## orthorhombic La-In compound LaIn4 (space group Cmmm)
r2SCAN+rVV10 results
volume per atom: 26 A^3/atom

## BaAg2Ge2 (space group I4/mmm)
LDA results
volume per atom: 21 A^3/atom
expt.: volume = 22.42 Å³/atom (diffraction)

## LaPO (space group Cmcm)
r2SCAN results
volume per atom: 19 A^3/atom

## AgCuHgSiSe4 (space group I-4)
r2SCAN+rVV10 results
volume per atom: 24 A^3/atom

## LiAuAl (space group P-6m2)
r2SCAN results
volume per atom: 16 A^3/atom

## orthorhombic Sc3SbSe2 (space group Immm)
r2SCAN results
volume per atom: 22 A^3/atom

## cubic actinium titanium oxide AcTiO3 (space group Pm-3m)
r2SCAN+rVV10 results
volume per atom: 13 A^3/atom

## monoclinic Ga3Nb12AsO36 (space group Cm)
r2SCANh results
volume per atom: 12 A^3/atom

## tetragonal Cr-Ga compound Cr2Ga (space group I4/mmm)
r2SCAN results
volume per atom: 14 A^3/atom

## orthorhombic Y-Co-Zn compound Y2Co2Zn (space group Immm)
r2SCAN results
volume per atom: 19 A^3/atom

## NbTeS (space group R3m)
r2SCAN+rVV10 results
volume per atom: 23 A^3/atom

## trigonal LaAlTeO6 (space group P312)
r2SCAN results
volume per atom: 13 A^3/atom

## orthorhombic SrIn2Se2S2 (space group Cccm)
r2SCAN+rVV10 results
volume per atom: 27 A^3/atom

## eta-Mo3Co3N
r2SCANh results
volume per atom: 12 A^3/atom

## monoclinic yttrium scandium nitride YSc2N3 (space group C2/m)
r2SCAN results
volume per atom: 12 A^3/atom

## monoclinic sodium thallium oxide NaTlO (space group C2/m)
optB86b-vdW results
volume per atom: 19 A^3/atom